(111) Ga4 O7 Sr1 surface (C2/c) | r2SCAN | ionization potential 5.9 eV
Li2CdSb (Fm-3m), (211) surface | r2SCAN+rVV10 | surface energy 0.6 J/m2
Ba1 La1 N4 (C2) | r2SCAN | shear modulus 36 GPa | Young's modulus 93 GPa
Cr2 Li1 O8 Sc1 (C2/m) | r2SCAN+U | volume 13 Å³/atom
Pd1 Se1 Tl1 (C2/m) | r2SCAN | magnetic moment 0.0 μB/atom
(100) Au1 In2 surface (Fm-3m) | r2SCAN+rVV10 | surface energy 1.0 J/m2
Ir1 K4 O5 (C2) | r2SCAN | density 3.92 g/cm³ | cohesive energy 3.79 eV/atom
MnTa<sub>2</sub>O<sub>6</sub> (manganese(II) tantalate) (P4<sub>2</sub>/mnm) | HSE06 | largest atomic moment 4.22 μB | magnetisation 0.00 T | lead of parallel spins over the best other order -4 meV per magnetic atom
(11-20) Al1 As1 S1 Zn1 surface (R3m) | r2SCAN+rVV10 | ionization potential 5.8 eV
YZnAsO (P4/nmm) | r2SCAN+rVV10 | calculated band gap 1.6 eV [experimental value: band gap 1.9 eV (optical)]
Mg1 O8 Sc2 Si2 (P2<sub>1</sub>/c) | r2SCAN | elongation of the equilibrium shape 1.09 | flatness of the equilibrium shape 1.29 | share of the equilibrium shape on its main form of face 27 % | mean surface energy of the equilibrium shape 1.21 J/m² | formation energy of a 5 nm particle -3.239 eV per atom | sphericity of the equilibrium shape 0.92
(-111) Mo13 V2 surface (P-1) | r2SCAN | surface energy 3.3 J/m2
Cd1 Nb2 O9 Pb3 (Cm) | r2SCAN | electronic permittivity by r2SCAN 5.52
Sr3B6O11F2 (P21) | r2SCAN | shear modulus 49 GPa | Young's modulus 125 GPa
Ca1 O5 Ti2 (Pmmn), point defect Pb<sub>Ca</sub> | r2SCAN, against HSE06's band edges | defect's donor level, below the conduction-band bottom 3.29 eV | defect's deepest level, from the nearer band edge 1.54 eV
Hf5Se4 (I4/m), (210) surface | r2SCAN | surface energy 0.8 J/m2
C<sub>6</sub>H<sub>9</sub>AsO<sub>6</sub> (arsenic(III) acetate) (R3c) | r2SCAN+rVV10 | depth of the self-trapped hole's level 1.89 eV | hole self-trapping energy 0.69 eV
ordered In<sub>0.5</sub>Ga<sub>0.5</sub>N (Pmc2<sub>1</sub>) | HSE06 | calculated band gap 1.6 eV [experimental value: In0.5Ga0.5N (alloy, wurtzite, P63mc): band gap 1.75 eV (film, 295 K, optical absorption)]
Ag1 As1 Ga2 Se2 (I-4m2) | r2SCANh | magnetic moment 0.0 μB/atom
SrPd5Sb3 (Cmcm), (001) surface | RPA, on RPBE's structures | adsorption energy of H in the RPA -0.49 eV
Ag1 Cd2 Ga1 S4 (Pmn2<sub>1</sub>) | r2SCAN+rVV10 | flatness of the equilibrium shape 1 | share of the equilibrium shape on its main form of face 43 % | mean surface energy of the equilibrium shape 0.561 J/m² | formation energy of a 5 nm particle -0.596 eV per atom
manganese(II) aluminate spinel, point defect F<sub>i</sub> | r2SCAN+U | binding energy of one added F atom 0.22 eV | volume that one added F atom takes up 5.3 Å³ | change of the cell's net moment with one F atom added 1 μB
Cs4Ca3F10 (I4/mmm) | HSE06 | calculated band gap 8.4 eV
Ag2 Cd1 S2 Se2 Sn1 (Pc), carriers: holes | HSE06 | hole mass in HSE06, in the lightest direction 0.68 mₑ | hole mass in HSE06, in the heaviest direction 1.54 mₑ | assured density-of-states mass of the holes in HSE06 0.94 mₑ | complexity factor of the holes in HSE06 0.9 | assured complexity factor of the holes in HSE06 0.9 | least vertical distance from the holes' band to the next, near its edge, in HSE06 0.06 eV